BaMg<sub>2</sub>Ti<sub>2</sub>O<sub>7</sub> (Cmm2, no. 35) by AM05 -> theoretical band gap E<sub>g</sub> 1.0 eV
CrSiTe<sub>3</sub> (chromium silicon tritelluride) (R-3, no. 148) by HSE -> theoretical band gap E<sub>g</sub> 0.8 eV [observed: band gap = 0.4 eV (layered rhombohedral R-3, single crystal, 300 K, UV-visible absorption)]
CoNi2B (P1) by HISS -> theoretical band gap E<sub>g</sub> 0.0 eV
La2Au6Al (P-3m1), (11-20) surface, 12.5 Å film by HSE12 -> theoretical band gap E<sub>g</sub> 0.0 eV